Simulation summary

* PtSSe (C2/m), sheet, 1 layer: rVV10 conduction band minimum below the vacuum level 4.71 eV
* K2NaInAs2 (C2/c), Ge substituting for As, 1 in 8: PBEsol (remark: doubtful) calculated maximum bandgap in the neighbourhood of the Fermi energy 0.239 eV
* Mg2La (P63/mmc), neutral magnesium monovacancy (site 1 of 2), 36-atom cell: rMS-RPBEl D(E) averaged from about 0.4 eV below to about 0.4 eV above EF 1.038 states/eV per atom
* SrBiAs (Cmcm), neutral Bi vacancy, 30-atom cell: PBEsol D(E) averaged from about 0.4 eV below to about 0.4 eV above EF 0.401 states/eV per atom
* ordered AlTeCl0.5I0.5 (Cm), mercury-on-aluminum substitution (next to 1 Cl), 1 in 12: HSE06+D3(BJ) calculated maximum bandgap in the neighbourhood of the Fermi energy 1.715 eV, total magnetic moment per cell 1 μ_B, largest atomic spin magnetic moment 0.515 μ_B
* Cs2GeI4 (I4/mmm): HSE06 ΔHf -1.20 eV per atom
* ordered Cd0.375Zn0.625S0.625Se0.375 (Cm), bromine-on-selenium substitution (next to 2 Cd and 2 Zn), 1 in 6: r2SCAN lattice parameter along the a axis 27.58 Å, b-axis length 3.980 Å, length of lattice vector c 7.010 Å, avg. dopant–NN distance (4 neighbors) 2.773 Å, volume change per atom 2.174 %
* Ruddlesden-Popper Sr3Fe2O6: AM05 (remark: not the ground state) D(E) averaged from about 0.4 eV below to about 0.4 eV above EF 0.426 states/eV per atom, spin polarization near the Fermi level -69.14 %, largest atomic spin magnetic moment 3.400 μ_B
* ordered In0.25Ga0.75P0.5Sb0.5 (P-4m2): r2SCAN volume 25.7 Å3/atom
* CuInTe2 (Pmn21): PET-OMat-S+D3(BJ) (machine-learned potential) ΔHf -0.15 eV per atom; vs experiment: CuInTe2 (I-42d): formation enthalpy -107.1 kJ/mol, or -0.2775 eV/atom
* SrGeOSe2 (P212121): r2SCAN+rVV10 calculated Eg^dir 2.841 eV; vs experiment: band gap 3.16 eV (UV-vis diffuse reflectance)
* SrNi2Sb2 (P4/nmm), (100) surface, 6.7 Å film: LDA D(E) averaged from about 0.2 eV below to about 0.2 eV above EF 0.808 states/eV per atom